TM run on W8SiGe3 (P422) finished: cell volume per atom = 15.0 Å^3/atom
r2SCAN+D3(BJ) run on SbSBr (antimony sulfobromide) (C2/m), P = 8 GPa finished: cell volume per atom = 22.5 Å^3/atom [experiment: SbSBr (Pnma) at ambient pressure: volume = 26.18 Å³/atom (diffraction)]
CHGNet 0.3.0 (machine-learned potential) run on ZnTiF₆ (zinc hexafluorotitanate) (P1̄) finished: cell volume per atom = 14.4 Å^3/atom
r2SCAN+D3(BJ) run on As₄O₇ (P1̄) finished: cell volume per atom = 12.9 Å^3/atom